With GGA-PBE, we obtain for Hf3Co3GeSi2 (P-62m) (on the lattice of Ti3Co3GeSi2) a mean density of states in a window of roughly ±0.2 eV centred on EF of 0.599 states/eV per atom.
As measured, Ni (Fm-3m) has a shear modulus of 75.8 GPa (fcc), a Young's modulus of 207 GPa (fcc, average) and a C11 of 250 GPa (298 K). Calculations on nickel with GGA-PBE yield a mean density of states in a window of roughly ±0.2 eV centred on EF of 1.637 states/eV per atom, an average Fermi velocity of 2.903 10⁵ m/s, a spin polarization P close to the Fermi level of -79.05 %, a Hill shear modulus of 94.88 GPa, an E_VRH of 245.2 GPa and an elastic constant C11 of 275.3 GPa.
With rev-vdW-DF2, we obtain for Pt3TeSe5 (P31m) (-1.5% strain applied along the [11-20] axis) a mean density of states in a window of roughly ±0.2 eV centred on EF of 0.295 states/eV per atom, a strain energy of 1.779 meV/atom and a tension-positive uniaxial stress of -1.731 GPa.
As measured, Na (Im-3m) has a shear modulus of 1.7 GPa (295 K, acoustic), a Young's modulus of 6.8 GPa (bcc, 298 K), a C11 of 7.39 GPa (single crystal, 299 K, low reliability) and a C12 of 6.25 GPa (single crystal, 298 K). Calculations on sodium (Im-3m) with PBE+D3(BJ) yield a mean density of states in a window of roughly ±0.2 eV centred on EF of 0.441 states/eV per atom, an average Fermi velocity of 10.88 10⁵ m/s, a Hill shear modulus of 3.22 GPa, an E_VRH of 8.61 GPa, an elastic constant C11 of 10.01 GPa and an elastic constant C12 of 8.22 GPa.
With rev-vdW-DF2, we obtain for CuSnO2 (P4mm) (remark: doubtful) a mean density of states in a window of roughly ±0.2 eV centred on EF of 0.361 states/eV per atom.
Calculations on Cd3BiPAs2 (P-6m2) with DFT-LDA yield a mean density of states in a window of roughly ±0.2 eV centred on EF of 0.206 states/eV per atom.
Calculations on Li6CdZn (R-3m) (-3.6% biaxial strain in the (0001) plane) with DFT-LDA yield a mean density of states in a window of roughly ±0.2 eV centred on EF of 0.402 states/eV per atom, a strain energy of 8.749 meV/atom and a mean in-plane stress σ∥ (positive = tensile) of -2.454 GPa.
Calculations on ScTaFe3Pt3 (P-4m2) (+1% biaxial strain in the (001) plane) with AM05 yield a mean density of states in a window of roughly ±0.2 eV centred on EF of 0.680 states/eV per atom, a spin polarization P close to the Fermi level of -85.86 % and a largest local magnetic moment (spin contribution) of 2.201 μB.
Calculations on V6PN2 (P-31m) (sheared by +6.75% between the [11-20] and [1-100] axes) with GGA-PBEsol yield a mean density of states in a window of roughly ±0.2 eV centred on EF of 0.749 states/eV per atom, a strain energy of 11.59 meV/atom and a shear stress τ of 4.425 GPa.
With DFT-LDA, we obtain for TaMoS3Se (P3m1) (-1% strain applied along the [1-100] axis) a mean density of states in a window of roughly ±0.2 eV centred on EF of 0.442 states/eV per atom, a strain energy of 1.120 meV/atom and a tension-positive uniaxial stress of -1.898 GPa.
Calculations on GdCoNi4 (Cmmm) (+1.5% uniaxial strain along [100]) with GGA-PBEsol yield a mean density of states in a window of roughly ±0.2 eV centred on EF of 1.210 states/eV per atom, a spin polarization P close to the Fermi level of -54.25 %, a largest local magnetic moment (spin contribution) of 6.718 μB, a strain energy of 1.641 meV/atom and a tension-positive uniaxial stress of 2.641 GPa.
With GGA-PBEsol, we obtain for TaMoCuAl5 (P4/mmm) (-1% (001) biaxial strain) a mean density of states in a window of roughly ±0.2 eV centred on EF of 0.376 states/eV per atom, a strain energy of 3.224 meV/atom and a mean in-plane stress σ∥ (positive = tensile) of -3.593 GPa.
Calculations on K2BiNbO6 (Pmm2) with revTPSS (remark: doubtful) yield a mean density of states in a window of roughly ±0.2 eV centred on EF of 0.117 states/eV per atom.
Calculations on Li2CuN (P3m1) (+3% strain applied along the [11-20] axis) with GGA-PBE yield a mean density of states in a window of roughly ±0.2 eV centred on EF of 0.081 states/eV per atom, a strain energy of 2.809 meV/atom and a tension-positive uniaxial stress of 2.618 GPa.
With r²SCAN, we obtain for ordered Sn1.5Ge0.5C (I-4m2) (+1% strain applied along the [110] axis) (remark: doubtful) a mean density of states in a window of roughly ±0.2 eV centred on EF of 0.053 states/eV per atom.
Calculations on NbWO4 (Cmmm) (at 4 gigapascals) with GGA-PBEsol yield a mean density of states in a window of roughly ±0.2 eV centred on EF of 0.478 states/eV per atom.